Computed values

crystal; space group; case; experimental value; functional; remark; result
ZnMoO4; P2/c; -; ZnMoO4 (P-1): volume = 14.27 Å³/atom (diffraction); PET-OMat-S (machine-learned potential); -; volume per atom 11.3 Å3/atom
F₂O₆P₂Si; P3̄; -; -; HLE16; -; CBM effective mass 0.89 m₀
Zr2C; P-3m1; -; -; PET-MAD-S 1.6 (machine-learned potential); -; "C44 41.81 GPa; Poisson's ratio from the Hill-averaged bulk and shear moduli 0.239"
Mo₂S₃Se₃Ta; Cm; under biaxial strain of +0.5% in the (001) plane; -; v2-sregTM; -; D(E) averaged from about 0.2 eV below to about 0.2 eV above E_F 0.339 states/eV per atom
ZrRe₂Pd₉ intermetallic; P4/mmm; -; -; PET-OMat-S (machine-learned potential); -; "shear modulus (VRH average) 74.13 GPa; Young's modulus (Voigt–Reuss–Hill average) 195.9 GPa; C11 252.7 GPa; C12 148.3 GPa; C13 150.1 GPa; C33 244.7 GPa"
ordered Cd₀.₁Hg₀.₁Zn₀.₈Se₀.₆Te₀.₄; C2; -; -; SOGGA; -; E_form -0.44 eV per atom
ZrVCu2Ga4; P4mm; +1.5% uniaxial strain along [100]; -; HSE06; -; "D(E) averaged from about 0.2 eV below to about 0.2 eV above E_F 0.390 states/eV per atom; elastic strain energy 1.599 meV/atom; uniaxial stress (tension positive) 2.189 GPa"
C₁₀H₁₆N₄O₄; P2₁/c; under an applied pressure of 3 GPa; -; DSH; -; calculated band gap E_g 6.76 eV
Ru₇Pt intermetallic; Fmm2; -; -; GFN1-xTB (tight binding); -; volume per atom 14.5 Å3/atom
CdSe₂Te₄Zn₅; P3m1; -; -; PBEsol; -; calculated lowest direct band-gap energy E_dir 0.298 eV
Ta₂MoO₈ (tantalum molybdenum oxide); Cmm2; shear strain of +2.25% between the [010] and [001] directions; -; SCAN; doubtful: the cells may differ in a second way, such as a distortion that only some of them made, so their differences needn't come from the stated change; "directionally averaged hole effective mass (harmonic mean) 2.343 m₀; elastic strain energy -0.407 meV/atom"
PbBiSe2F; P4/nmm; on the lattice of BaBiSe2F; -; SCAN+rVV10; -; median energy of optical transitions 1.893 eV
RuAgF₆ (ruthenium silver fluoride); R3̄; uniaxial [0001] strain of +1.2%; -; PBEsol; -; "largest atomic spin magnetic moment 1.975 μ_B; elastic strain energy 0.092 meV/atom; uniaxial stress (tension positive) 0.209 GPa"
Au3Ag4Cu2In3; P3m1; -; -; r2SCAN; -; D(E) averaged from about 0.4 eV below to about 0.4 eV above E_F 0.246 states/eV per atom
Co₃PtAl₄ intermetallic; Pmmm; -; -; HSE06; -; calculated band gap E_g 0.00 eV
ordered In₁.₅Al₁.₅NAs₂; P3m1; -; -; r²SCAN+D3(BJ); doubtful: it includes the strain energy of another functional's geometry; E_form -0.23 eV per atom
Al₂B₂NP₃; P3m1; uniaxial [112̄0] strain of -1%; -; r²SCAN-L; -; D(E) averaged from about 0.2 eV below to about 0.2 eV above E_F 0.052 states/eV per atom
BaPtO₃ (barium platinum oxide); P6₃/mmc; -; -; PBEsol; -; calculated band gap E_g 1.73 eV
NiTlTe (nickel thallium telluride); C2/m; in the unit cell of NiTlSe; -; HSE06; doubtful: it relaxed to a cell whose proportions differ from the given one's by over 8%; D(E) averaged from about 0.2 eV below to about 0.2 eV above E_F 0.177 states/eV per atom
FHNa₂; P4/mmm; -; -; HSE06; -; "calculated lowest direct band-gap energy E_dir 6.260 eV; median energy of optical transitions 9.076 eV"
Ca₃MgMo₄O₁₆ (calcium magnesium molybdenum oxide); C2; -; -; PBEsol; -; directionally averaged hole effective mass (harmonic mean) 3.015 m₀
AlAu₂BSe₄; I4̄; in the unit cell of Ag₂AlBSe₄; -; r²SCAN-L; -; calculated band gap E_g 0.44 eV
F₈MgO₂V₂; C2/m; under biaxial strain of +1% in the (001) plane; -; r²SCAN+D3(BJ); -; volume per atom 13.9 Å3/atom
ISbSe; Pnma; under biaxial strain of +0.75% in the (001) plane; -; rev-vdW-DF2; -; "elastic strain energy 0.370 meV/atom; direction-averaged in-plane stress σ_ip (positive for tension) 0.267 GPa"
Sn6H14O5; C2; at 3 GPa; -; rVV10; -; CBM effective mass 0.51 m₀
HfPd₂In intermetallic; P4/mmm; (001) plane strained biaxially by +1.6%, remaining dimensions unchanged; -; PBEsol; without LO-TO splitting; highest phonon wavenumber at q = 0 (without LO–TO splitting) 159 cm⁻¹
FePt₅ intermetallic; P4/mmm; -; -; TM; -; volume per atom 14.6 Å3/atom
La₄CoPdN₄ (lanthanum cobalt palladium nitride); Cmmm; -; -; HSE06; -; calculated band gap E_g 0.00 eV
S₂Sb₉Se₄; P1̄; -; -; PET-OMAD-S (machine-learned potential); -; E_form -0.14 eV per atom
Bi₂GeZr₆; P6̄2m; ordering with P6̄2m symmetry, 50% of pairs unlike; -; r2SCAN; -; "cell parameter a 7.682 Å; cell parameter along the c axis 3.996 Å; density ρ 8.439 g/cc; mean nearest-neighbour distance 2.873 Å"
Pt4AuCu5; P4/mmm; -; -; EAM (force field); -; "shear modulus (VRH average) 49.60 GPa; Young's modulus (Voigt–Reuss–Hill average) 136.1 GPa; C11 266.6 GPa; C12 121.1 GPa; C13 158.9 GPa; C33 194.1 GPa"
BIn₆P₂Sb₅; R3m; -; -; vdW-DF2; doubtful: it includes the strain energy of another functional's geometry; E_form 0.17 eV per atom